Crystal & Space group & Case & Functional & Volume [Å^3/atom] & expt. \\
\hline
MoWN2 & P3m1 & -0.5% biaxial strain in the (10-10) plane & PET-OMAD-S (machine-learned potential) & 9.8 & - \\
AlFe2Mo & I4/mmm & (001) plane strained biaxially by +0.75% & EAM (force field) & 13.7 & - \\
Al4TeSe2S & P3m1 & - & PBE+D3(BJ) & 25.1 & - \\
RuPdPt2Ge2Si2 & Pm & - & DFT (PBEsol) & 15.0 & - \\
VNbSi2 & Pmmm & - & DFT (PBE) & 14.5 & - \\
CaC2-type BaO2 & - & (110) plane strained biaxially by +1% & DFT (PBE) & 17.2 & unstrained BaO2 (I4/mmm): volume 16.33 Å³/atom (diffraction) \\
Hf3N2 & R3m & (10-10) plane strained biaxially by -0.8% & DFT (PBEsol) & 13.5 & - \\
Li4CoO3 & Cc & - & PBE+U & 10.1 & - \\